Computed values

| compound | symmetry | system | observed | functional | remark | result |
|---|---|---|---|---|---|---|
| beta-Li₃Sb | - | - | volume = 17.75 Å³/atom (diffraction) | GGA-PBE | - | V/N 17.6 Å^3/atom |
| TaAsI | R3m | at a pressure of 1 GPa | - | PBE+D3(BJ) | doubtful: the average over energy may be far from the value at the Fermi level itself, and can even change the other way | near-Fermi-level density of states (DOS, window half-width ≈ 0.2 eV) 0.510 states/eV per atom |
| TiSiO4 | I-4 | - | - | PET-OMat-S (machine-learned potential) | - | V/N 21.0 Å^3/atom |
| ordered In₀.₂Al₀.₈P | R3m | -2% axial strain in the [0001] direction | - | GGA-PBE | - | harmonic mean of the directional hole effective masses 0.379 m₀; energy difference ΔE with respect to the unstrained lattice 3.807 meV atom⁻¹; uniaxial stress (+ tensile, − compressive) -2.762 GPa |
| InC | Fm3̄m | - | - | r2SCAN meta-GGA | - | near-Fermi-level density of states (DOS, window half-width ≈ 0.2 eV) 0.512 states/eV per atom; average band velocity magnitude at EF 7.939 10⁵ m/s |
| nitratine (NaNO3) | R-3c | +1.5% biaxial strain in the (0001) plane | - | SevenNet-l3i5+D3(BJ) (machine-learned potential) | - | energy difference ΔE with respect to the unstrained lattice 1.081 meV atom⁻¹; average in-plane normal stress (+ tensile, − compressive) 0.921 GPa |
| ordered W₀.₇₅Mo₀.₂₅Se₂ | Pmm2 | - | - | MACE-MPA-0+D3(BJ) (machine-learned potential) | - | V/N 20.7 Å^3/atom |
| Si | - | - | bulk modulus = 102 GPa (diamond structure, single crystal) | SevenNet-0 (machine-learned potential) | - | K0 98 GPa |
| AgCuPdSn | F-43m | on the lattice of AgCuNiSn | - | LAK | - | near-Fermi-level density of states (DOS, window half-width ≈ 0.2 eV) 0.269 states/eV per atom; average band velocity magnitude at EF 12.29 10⁵ m/s |
| InS | Fm-3m | - | - | PBE+D3(BJ) | - | near-Fermi-level density of states (DOS, window half-width ≈ 0.2 eV) 0.491 states/eV per atom; average band velocity magnitude at EF 7.783 10⁵ m/s; energy per atom referenced to the P6̄m2 structure 64.96 meV atom⁻¹ |
| AlGa₂P₃ | P3m1 | - | - | SevenNet-l3i5 (machine-learned potential) | - | single-crystal elastic constant C44 35.39 GPa |
| HfSSe | R3m | - | - | PET-OMat-S+D3(BJ) (machine-learned potential) | - | V/N 22.6 Å^3/atom |
| Ti₂PbCaO₆ | P4/mmm | - | - | GGA-PBE | - | formation energy -2.70 eV atom⁻¹ |
| HfS₂ | - | isolated sheet, under an in-plane biaxial strain of +2.25% | - | MS2 | - | E_vac − E_VBM 6.82 eV |
| GaN | - | isolated sheet | - | revPBE+D3 | - | E_vac − E_CBM 2.71 eV |
| hexagonal CuSe | - | - | formation enthalpy = -39.6 kJ/mol (at 298 K, by calorimetry) | DFT-LDA | - | formation energy -0.09 eV atom⁻¹ |